Simulation summary

Pb5CdS3Te3 (space group P3m1) was studied in vdW-DF, where its volume per atom equals 32.2 Å³ per atom.

NbHfB$_2$ (space group Amm2) was studied in OFR2, where its volume per atom equals 12.0 Å³ per atom.

Within LDA, AsS (space group P-3m1) (remark: doubtful: it relaxed to a cell whose proportions differ from the given one's by over 8%) is found to have a volume per atom of 19.7 Å³ per atom. Experimentally, AsS (P21/c) has a volume of 24.95 Å³/atom (293 K, diffraction).

Within r2SCAN, Cs$_2$BaTe$_2$ (space group Ibam) is found to have a volume per atom of 58.3 Å³ per atom.

Within HSE06, Pb$_3$Hg$_2$S$_4$Se (space group I$\bar{4}$m2) is found to have a volume per atom of 32.4 Å³ per atom.

BaAg$_2$GeSi (space group I4mm) was studied in r2SCAN, where its volume per atom equals 22.3 Å³ per atom.

Within PBEsol, ScBiO3 (space group C2/m) is found to have a volume per atom of 14.1 Å³ per atom. In experiments on ScBiO3 (C2), the volume is 13.73 Å³/atom (diffraction).

Within HSE06, WTa$_5$Al$_2$ (space group P$\bar{4}$m2) is found to have a volume per atom of 17.0 Å³ per atom.

NbV$_2$Sn (space group Ama2) was studied in HISS+SOC, where its volume per atom equals 16.1 Å³ per atom.

Mo$_2$SnSe$_6$ (space group Cm) was studied in rev-vdW-DF2, where its volume per atom equals 22.5 Å³ per atom.

Ca$_3$Au$_2$AgIn$_3$ (space group P$\bar{6}$2m) was studied in r2SCAN, where its volume per atom equals 23.8 Å³ per atom.

V$_5$RuGe$_2$ (space group P$\bar{4}$m2) (-1.6% uniaxial strain along [100]) was studied in r2SCAN, where its volume per atom equals 13.1 Å³ per atom.

Zr$_2$W$_3$Cr (space group R$\bar{3}$m) was studied in PBEsol, where its volume per atom equals 17.2 Å³ per atom.

EuHCl (space group P4/nmm) (+0.5% uniaxial strain along [110]) was studied in PET-OMat-S (machine-learned potential), where its volume per atom equals 18.9 Å³ per atom.

Within BEEF-vdW, MnPtS4 (space group C2/m) is found to have a volume per atom of 21.0 Å³ per atom.

Within PET-OMAD-S (machine-learned potential), Au$_3$AgIn$_3$Sb$_2$ (space group C222) is found to have a volume per atom of 23.4 Å³ per atom.

Within HSE06, Nb$_3$B$_2$ (space group P4/mbm) is found to have a volume per atom of 12.5 Å³ per atom.

Within SevenNet-0+D3(BJ) (machine-learned potential), Pt5S8Se2 (space group P-3m1) (at 2 GPa) is found to have a volume per atom of 17.6 Å³ per atom.

InGaS$_3$ (space group Cmc2$_1$) (-1% uniaxial strain along [001]) was studied in PET-OMAD-S+D3(BJ) (machine-learned potential), where its volume per atom equals 20.9 Å³ per atom.

Cs$_6$OTe$_2$ (space group P$\bar{3}$m1) (at 0.5 GPa) was studied in PET-OMAD-S (machine-learned potential), where its volume per atom equals 39.1 Å³ per atom.

Within PET-OMat-S (machine-learned potential), Cu$_2$SiSe$_3$ (space group Cc) (+3% biaxial strain in the (100) plane) is found to have a volume per atom of 22.2 Å³ per atom.

Within r2SCAN, BaBiPO$_6$ (space group P312) is found to have a volume per atom of 14.6 Å³ per atom.

YPt$_2$Ge$_2$ (space group P4/nmm) (at 3 GPa) was studied in CHGNet 0.3.0 (machine-learned potential), where its volume per atom equals 18.4 Å³ per atom.

SnGe5S3Te3 (space group Cm) was studied in PET-OMat-S (machine-learned potential), where its volume per atom equals 26.3 Å³ per atom.